V<sub>4</sub>CN<sub>3</sub> in Pm-3m, #221, -2.4% uniaxial strain along [001] by r2SCAN (remark: doubtful) → energy relative to the unstrained cell 11.72 meV/atom
intermetallic Ag<sub>6</sub>SnBi in Pmm2, #25 by PET-MAD-S 1.6 (machine-learned potential) → formation energy 0.06 eV per atom
InSbSe3 in Immm by LAK (remark: doubtful: it includes the strain energy of another functional's geometry) → formation energy -0.16 eV per atom
germanium selenide (GeSe), 2D slab, +1.5% biaxial strain in its plane by RPBE → ionization potential 4.30 eV
SnPbZrNbO6 in Imm2 by PBEsol → calculated band gap 0.00 eV
magnesium sulfide (MgS) in P6<sub>3</sub>mc, #186 by PBE0@PBE → calculated band gap 5.20 eV
lanthanum yttrium aluminum oxide (LaYAl<sub>2</sub>O<sub>6</sub>) in R32, #155, +2.4% biaxial strain in the (0001) plane by PBEsol → mean electron effective mass 1.57 electron masses
Ag in Fm-3m by PET-OMat-S (machine-learned potential) → shear modulus (Hill average) 21.73 GPa, Young's modulus (Hill average) 60.22 GPa, Poisson's ratio (Hill average) 0.385, longitudinal speed of sound in a polycrystal 3.409 km/s, transverse speed of sound in a polycrystal 1.472 km/s, elastic Debye temperature 189.4 K [experimental value: shear modulus = 30.3 GPa (fcc), Young's modulus = 75.8 GPa (fcc, average), Poisson's ratio = 0.37 (fcc), longitudinal speed of sound = 3.65 km/s (isotropic), transverse speed of sound = 1.59 km/s (293 K, isotropic solid), Debye temperature = 215 K (fcc, 298 K)]
rhombohedral MgCoTi2O6 in R3 by PBE → largest spin moment on one atom 2.486 μB
rhombohedral Bi2Se3 in R-3m by GW (G0W0@PBE) → calculated smallest direct gap 0.399 eV [experimental value: band gap = 0.27 eV (tetradymite, 298 K)]
potassium cadmium arsenide (K<sub>4</sub>CdAs<sub>2</sub>) in R-3m, #166 by r2SCAN → calculated smallest direct gap 1.113 eV
yttrium scandium indium nitride (YSc<sub>2</sub>InN<sub>4</sub>) in I-4m2, #119, -2% biaxial strain in the (001) plane by PBE → mean electron effective mass 0.28 electron masses
barium tin titanium oxide (Ba<sub>2</sub>SnTiO<sub>6</sub>) in P4/mmm, #123, -3% biaxial strain in the (110) plane by PBEsol → lattice constant a 5.711 Å, lattice constant c 3.951 Å, density 6.932 g/cm³, mean distance to the nearest neighbour 2.127 Å, shortest distance from Sn to its first shell of neighbours 1.975 Å, longest distance from Sn to its first shell of neighbours 2.125 Å
SnSiGe2 in I-42d by PET-MAD-S 1.6 (machine-learned potential) → lowest optical phonon at the zone centre (negative if imaginary) 72.82 cm⁻¹
intermetallic AgCu<sub>2</sub>Au in P3m1, #156 by PET-MAD-S 1.6 (machine-learned potential) → volume 14.8 Å³ per atom
WMoTe4 in P-6m2, +3% biaxial strain in the (0001) plane by PBE+SOC → calculated smallest direct gap 0.412 eV
HfZrTi2O8 in P2 by r2SCAN → lattice constant a 4.778 Å, lattice constant b 5.637 Å, lattice constant c 5.037 Å, density 6.040 g/cm³, mean distance to the nearest neighbour 1.917 Å, β of the conventional cell 90.27 °
nickel tin antimonide (Ni<sub>3</sub>Sn<sub>2</sub>Sb<sub>2</sub>) in C2/m, #12 by PBEsol → shortest distance from Ni to its first shell of neighbours 2.523 Å, longest distance from Ni to its first shell of neighbours 2.771 Å
CoMo in Pm-3m by AM05 → volume 13.0 Å³ per atom
ordered Ga<sub>0.5</sub>Al<sub>0.5</sub>P in P-4m2, #115 by PBE+D4 → volume 20.2 Å³ per atom
intermetallic TiCo<sub>2</sub>Al in P4/mmm, #123 by PBEsol → formation energy -0.57 eV per atom [experimental value: TiCo2Al (Fm-3m): formation enthalpy = -220 kJ/mol (powder, 298 K, high-temperature direct synthesis calorimetry)]
ordered MoSe<sub>0.5</sub>Te<sub>1.5</sub> in P-6m2, #187, -1% biaxial strain in the (0001) plane by LDA (remark: doubtful: the k-points may have missed a band edge, or a crossing of bands) → mean electron effective mass 0.59 electron masses
4H-tin disulfide by PBE+D3(BJ) → shear modulus (Hill average) 23.51 GPa, Young's modulus (Hill average) 57.76 GPa, elastic constant C11 125.8 GPa, elastic constant C12 32.67 GPa, elastic constant C13 12.35 GPa
B2 ScPt by rev-vdW-DF2 → density of states within about 0.2 eV of the Fermi level 0.627 states/eV per atom, mean Fermi velocity 6.866 10⁵ m/s, shear modulus (Hill average) 44.48 GPa, Young's modulus (Hill average) 121.2 GPa, elastic constant C11 185.8 GPa, elastic constant C12 128.0 GPa